First-principles data

| Compound | Space group | measured | Method | Average volume per atom [Å3/atom] |
|---|---|---|---|---|
| Mg2Si2As3P | C2 | - | r2SCAN | 22.7 |
| monoclinic SrC4H4O6·H2O | P21 | volume 10.15 Å³/atom (298 K, diffraction) | r2SCAN+rVV10 | 9.8 |
| CuPt-ordered Ga2AsP | R3m | - | r2SCAN | 21.5 |
| sulphotsumoite (Bi3Te2S) | - | - | rev-vdW-DF2 | 32.3 |
| Mn2AlN | P63/mmc | - | r2SCAN | 11.6 |
| monoclinic Ti2TaO6 | C2/m | - | r2SCAN+U | 10.7 |
| hexagonal Hf5Ge3 | P63/mcm | - | r2SCAN | 18.9 |
| cubic Laves phase CaNi2 | - | - | r2SCAN | 15.0 |
| monoclinic NaYMnWO6 | P21 | - | r2SCAN | 11.8 |
| monoclinic rubidium ditungstate | C2/c | - | r2SCAN | 19.7 |
| trigonal Ge2Te3 | P-31m | - | vdW-DF-cx | 28.6 |
| TlCu3S2 | C2/m | - | r2SCAN | 18.0 |